Calculated properties

Hg3AuSr4 in Pmm2, #25 / PBEsol (remark: doubtful: it relaxed to a cell whose proportions differ from the given one's by over 8%) / volume per atom 31 A^3/atom
PuGa3 in Pm-3m / HSE06 / volume per atom 19 A^3/atom
Rb2NaTa3S9 in P-3m1 / vdW-DF-C09 / DOS near EF (about ±0.4 eV) 0.340 states/eV per atom
Ga7N3As4 in R3m / MACE-MPA-0 (machine-learned potential) (remark: without LO-TO splitting) / highest-frequency Γ mode without LO–TO splitting 584 cm-1
Ni2Mn3Y in P6/mmm, #191 / PBEsol+DMFT (remark: not the ground state) / largest paramagnetic-state d-shell local moment at long times 1.903 Bohr magnetons / highest instantaneous on-site magnetic moment of the d electrons 2.652 Bohr magnetons / QP mass enhancement 3.530
Hf6VCrMn8 in I4/mmm / PET-OMat-S (machine-learned potential) / modulus of rigidity (Hill average) 57.79 GPa / Hill Young's modulus EH 150.4 GPa / stiffness matrix element C11 197.4 GPa / stiffness matrix element C12 110.3 GPa / stiffness matrix element C13 68.66 GPa / stiffness matrix element C33 246.5 GPa
Sn4Se3Te, isolated sheet, strained +0.75% along both in-plane axes / HSE12s / IP 4.7 eV
ZrTi5CrN7 in R3m, #160 / PBEsol / volume per atom 10 A^3/atom
Sc4Ag2HgAl in R-3m / r2SCAN / calculated density 6.380 g/cm3 / average nearest-neighbor distance 2.915 angstrom / a-axis length 4.853 angstrom / c-axis lattice parameter 23.85 angstrom / mean distance d_avg of the 8 nearest atoms from the Hg site 2.972 angstrom
Ir8ReMn in P4/m, #83, moments aligned ↑↑↓ / BLYP / total magnetic moment per atom 0.1 μB per atom
Re3S5Se in P3m1, #156 / r2SCAN+D3(BJ) / volume per atom 19 A^3/atom
CoRu2Si in F-43m, #216 / MACE-MPA-0 (machine-learned potential) / minimum optical phonon frequency ω_min at the Γ point (imaginary modes negative) 109.3 cm-1
GaS in Pnnm, started as Pnnm / MVS / calculated lowest direct band-gap energy E_dir 3.187 eV [experiment: GaS (P63/mmc): smallest direct gap = 2.92 eV (modulated reflectance at room temperature)]
HgZn2Co3Zr3 in Amm2, #38 / SevenNet-l3i5 (machine-learned potential) / volume per atom 16 A^3/atom
Fe5Si7 in I4mm, #107 / PBEsol / volume per atom 12 A^3/atom
Mg4ZnS5 in R-3m / PET-MAD-S 1.6 (machine-learned potential) / minimum optical phonon frequency ω_min at the Γ point (imaginary modes negative) 74.37 cm-1